zirconium(I) chloride (ZrCl) (space group R-3m)
functional: rev-vdW-DF2
net spin moment: 0.00 μB per atom

GdPbY (space group P63/mmc)
functional: r²SCAN
V/N: 28.9 A^3/atom

Dy2SiTe (space group R-3m)
functional: r²SCAN
V/N: 27.3 A^3/atom

potassium dioxodithiomolybdate (K2MoO2S2) (space group C2/c)
functional: r2SCAN+rVV10
V/N: 22.4 A^3/atom

AuNaTe (space group P63/mmc)
functional: r2SCAN+rVV10
ρ: 7.49 g/cm^3
energy relative to competing phases: 14 meV per atom
crystal binding energy relative to isolated atoms: 3.03 eV/atom
D(E_F): 0.02 per eV per atom

CrO(OH) (space group Cmc21)
functional: r2SCAN+U+rVV10
V/N: 8.8 A^3/atom
measured: CrO(OH) (Pmn21): volume = 7.70 Å³/atom (diffraction)

I3RbRu (space group P63/mmc)
functional: r²SCAN
ρ: 5.12 g/cm^3
energy relative to competing phases: 110 meV per atom
crystal binding energy relative to isolated atoms: 2.83 eV/atom

AuF4Fe (space group Pmna)
functional: r2SCAN+U
highest magnetic moment on any atom: 4.07 μ_B
saturation magnetisation μ_0M_s: 0.00 T
energy by which FM order is favored over the best competing order: -81 meV per magnetic atom

sodium barium orthovanadate (NaBaVO4) (space group P3)
functional: r2SCANh
V/N: 15.1 A^3/atom

Cs5Cu4O9 (space group Imm2)
functional: r²SCAN
remark: the magnetic order is undecided
highest magnetic moment on any atom: 0.90 μ_B
saturation magnetisation μ_0M_s: 0.03 T
energy by which FM order is favored over the best competing order: 0.0 meV per magnetic atom

orthorhombic barium diiodide (space group Pnma), spin-paired calculation
functional: GGA-PBE
formation energy from the elements: -1.82 eV/atom
measured: BaI2 (Pnma): formation enthalpy = -602 kJ/mol (298 K)

CuGa5Na4O10 (space group C2/m), spin-paired calculation
functional: r²SCAN
V/N: 10.1 A^3/atom